DFT results

According to GGA-PBEsol, L10 NiFe has a bulk modulus B$_{0}$ of 206 GPa. According to PET-OMat-S (machine-learned potential), CoCuSn2 (Pmn21) has a bulk modulus B$_{0}$ of 94 GPa. According to SevenNet-0+D3(BJ) (machine-learned potential), Bi2TeSe (P3m1) has a bulk modulus B$_{0}$ of 45 GPa. According to GGA-PBEsol, cubic diamond (C) has a bulk modulus B$_{0}$ of 451 GPa. In experiments on C (Fd-3m), the bulk modulus is 442 GPa (cubic, 298 K). At the PET-OMAD-S (machine-learned potential) level, tetragonal Y$_{4}$Pd$_{4}$SiBi (P4/m, No. 83) shows a bulk modulus B$_{0}$ of 91 GPa. At the GGA-PBE level, ScGaN2 (P4/mmm) shows a bulk modulus B$_{0}$ of 191 GPa. According to r²SCAN, Al4PBi2Sb (P3m1) has a bulk modulus B$_{0}$ of 54 GPa. According to PET-MAD-S 1.6 (machine-learned potential), trigonal Be$_{3}$Hg$_{2}$ZnTe$_{6}$ (P3m1, No. 156) has a bulk modulus B$_{0}$ of 47 GPa. According to SevenNet-l3i5 (machine-learned potential), bcc Fe (Im$\bar{3}$m, No. 229) has a bulk modulus B$_{0}$ of 103 GPa. Experimentally, it has a bulk modulus of 168 GPa (293 K). According to MACE-MPA-0 (machine-learned potential), orthorhombic Fe$_{4}$Ni (Fmmm, No. 69) has a bulk modulus B$_{0}$ of 194 GPa. Experimentally, Fe0.8Ni0.2 (alloy, ε (hcp), P63/mmc) has a bulk modulus of 171.8 GPa (high-pressure phase, extrapolated to zero pressure, diamond-anvil XRD). According to SevenNet-l3i5 (machine-learned potential), YLuAl2O6 (#14) has a bulk modulus B$_{0}$ of 133 GPa. At the SevenNet-l3i5 (machine-learned potential) level, Ge2SeSO6 (Pm) (remark: doubtful: it relaxed to a cell whose proportions differ from the given one's by over 8%) shows a bulk modulus B$_{0}$ of 9 GPa. At the GGA-PBEsol level, hexagonal VSiC$_{2}$ (P6$_{3}$mc, No. 186) shows a bulk modulus B$_{0}$ of 211 GPa. At the MACE-MPA-0 (machine-learned potential) level, SrAg4CaO4 (C2) shows a bulk modulus B$_{0}$ of 34 GPa. According to GGA-PBE, SnGe (F-43m) has a bulk modulus B$_{0}$ of 46 GPa. At the r²SCAN level, cubic Ni (Fm$\bar{3}$m, No. 225) shows a bulk modulus B$_{0}$ of 215 GPa. Measurements on it find a bulk modulus of 190.3 GPa (mean of published measurements).